DFT results

1. orthorhombic AgCoPaO4 [Imma]: r²SCAN+U V/N 14.1 Å3/atom
2. tetragonal Sc2BC2 [I4/mmm]: r²SCAN V/N 11.8 Å3/atom
3. SrTiRuO6 [P2]: r²SCAN V/N 13.6 Å3/atom
4. Y11Pd4Al9 [Cmmm]: r²SCAN V/N 22.6 Å3/atom
5. orthorhombic CaHfF6 [Cmme]: r²SCAN V/N 12.7 Å3/atom
6. trigonal NaBiZnCl6 [P-31c]: r²SCAN+rVV10 V/N 25.2 Å3/atom
7. monoclinic C12H12MnN10O2S2 [P2_1/c]: r²SCAN+rVV10 V/N 11.1 Å3/atom
8. half-Heusler YNiSb: r²SCAN V/N 21.1 Å3/atom; vs experiment: volume 20.96 Å³/atom (diffraction)
9. C17H15ClO2S [P-1]: r²SCAN+rVV10 V/N 10.1 Å3/atom
10. monoclinic KVHSe2O7 [P2_1/m]: r²SCAN+U V/N 13.9 Å3/atom
11. CeIBrF [R3m]: r²SCAN+rVV10 V/N 28.4 Å3/atom
12. hexagonal HfNb6Sn6 [P6/mmm]: r²SCAN V/N 20.9 Å3/atom